Calculated properties

crystal & space group & system & theory & remark & result & experiment \\
\hline
V2MoRu3Si3 & Amm2 & - & PET-OMAD-S (machine-learned potential) & - & softest optical mode frequency at q = 0 (negative if unstable) 77.70 cm-1 & - \\
MnTe (manganese monotelluride) & #194 & (11-20)-plane biaxial strain: +3% & PBE & - & net spin moment 0.00 Bohr magnetons per atom & - \\
GeSb2Se4 & #160 & - & rVV10 & - & energy per atom referenced to the I-4m2 structure -93.40 meV per atom & - \\
LiSi2N3 & Cmc21 & +3.38% shear strain between [100] and [001] & LDA & without LO-TO splitting & highest-frequency Γ mode without LO–TO splitting 1070 cm-1 & - \\
wurtzite aluminium nitride & #186 & +1% [0001] uniaxial strain & PBE & without LO-TO splitting & highest-frequency Γ mode without LO–TO splitting 700 cm-1 & AlN (F-43m): highest zone-centre phonon = 646 cm⁻¹ (film, infrared spectroscopic ellipsometry) \\
barium iron sulfide (BaFe2S3) & #63 & -1.5% [100] uniaxial strain & PBE & doubtful & atomic volume 20.1 Å^3/atom & unstrained BaFe2S3 (Cmcm): volume = 21.70 Å³/atom (diffraction) \\
hafnium zirconium germanide (Hf3Zr4Ge) & #25 & - & r²SCAN+rVV10 & - & density of states within about 0.2 eV of the Fermi energy 0.892 states/eV per atom & - \\
mercury zinc selenide (HgZnSe2) & #156 & -2% [0001] uniaxial strain & SevenNet-l3i5 (machine-learned potential) & - & softest optical mode frequency at q = 0 (negative if unstable) 32.85 cm-1 & - \\